HSE06@PBE predicts that Cd2ZnTe3 (space group I-4m2) (at 1 GPa) has a calculated band gap of 1.70 eV.

PBE gives ordered Au2Sb0.25As0.75 (space group Amm2) a calculated band gap of 0.00 eV.

GW (G₀W₀@PBE) predicts that ordered Al0.5Ga0.5As (space group P-4m2) (+1.6% biaxial strain in the (001) plane) has a calculated band gap of 1.58 eV.

PBE0@PBE gives Mg2CdZnTe4 (space group P3m1) a calculated band gap of 2.68 eV.

PBE0@PBE predicts that ZnSnO2 (space group P4mm) has a calculated band gap of 2.96 eV.

r²SCAN predicts that MgCdWGeO6 (space group R3) has a calculated band gap of 1.87 eV.

PBE predicts that Cu2SnMoS6 (space group R3) has a calculated band gap of 0.00 eV.

PBE predicts that a 2D form of Sb2S3 has a calculated band gap of 1.23 eV.

GW (G₀W₀@PBE) predicts that ordered Sn0.5Si0.5O2 (space group F-43m) has a calculated band gap of 6.09 eV.

GW (G₀W₀@PBE) predicts that TiSnSi2O8 (space group P3) (at 3 GPa) has a calculated band gap of 6.35 eV.

PBEsol predicts that YFeNi4Se8 (space group F-43m) (at 6 GPa) has a calculated band gap of 0.00 eV.

SCAN predicts that LiFeS2O8 (space group C2/m) (at 6 GPa) has a calculated band gap of 1.19 eV.

HSEsol predicts that Bi2O2Se (space group I4/mmm) (+0.75% uniaxial strain along [001]) has a calculated band gap of 1.01 eV.

When unstrained SiO2 (phase not stated) is measured, the band gap is 9.0 eV (300 K). HSE06@PBE predicts that SiO2 (space group I-4) (-1.5% biaxial strain in the (110) plane) has a calculated band gap of 7.54 eV.

HSEsol gives beta-ZnP2O6 a calculated band gap of 6.79 eV.

MS2 predicts that ordered Sn0.25Si0.75O2 (space group Immm) (-3% biaxial strain in the (001) plane) has a calculated band gap of 4.54 eV.

HSE06@PBE gives Cs3KRb2Cl3Br3 (space group Cmm2) (+3.6% biaxial strain in the (010) plane) a calculated band gap of 5.14 eV.

PBE gives KRbCo2F6 (space group Fm-3m) a calculated band gap of 0.00 eV.

PBE gives Hf2Ti3C5 (space group R-3m) (+0.5% biaxial strain in the (0001) plane) a calculated band gap of 0.00 eV.

LDA predicts that Cs3NbO8 (space group I-42m) has a calculated band gap of 2.76 eV.

PBE predicts that KNaCl2 (space group R-3m) has a calculated band gap of 4.96 eV.

GW (G₀W₀@PBE) gives ordered MgCl1.5Br0.5 (space group P3m1) a calculated band gap of 7.01 eV.

SCAN gives AgAlMo2O8 (space group P2) a calculated band gap of 1.16 eV.

r²SCAN gives TiSiO4 (space group P2) (-1.2% uniaxial strain along [010]) a calculated band gap of 4.07 eV.

PBE predicts that FeTaO4 (space group P21/c) has a calculated band gap of 0.55 eV.

GW (G₀W₀@LDA) predicts that K3Cl2I (space group P-6m2) has a calculated band gap of 5.63 eV.

Experiment gives MoSe1.5Te0.5 (alloy, P63/mmc) an optical gap of 1.42 eV (1 layer, photoluminescence peak). HSE06@PBE gives ordered MoSe1.5Te0.5 (space group P3m1) (+0.8% biaxial strain in the (0001) plane) a calculated band gap of 1.09 eV.

HSE06@PBE predicts that Al4PAs2Sb (space group Pmm2) (+1% uniaxial strain along [001]) has a calculated band gap of 1.51 eV.

r²SCAN gives NaNbOH3 (space group P-1) a calculated band gap of 0.00 eV.

PBE0@PBE predicts that K2SeBr6 (space group Fm-3m) (remark: doubtful: the step to a band edge, which was taken from another method's bands, may not hold here) has a calculated band gap of 2.94 eV.

r²SCAN gives C40 MoSi2 a calculated band gap of 0.16 eV.

HSE03 predicts that InGaAsP (space group Pmc21) has a calculated band gap of 0.95 eV.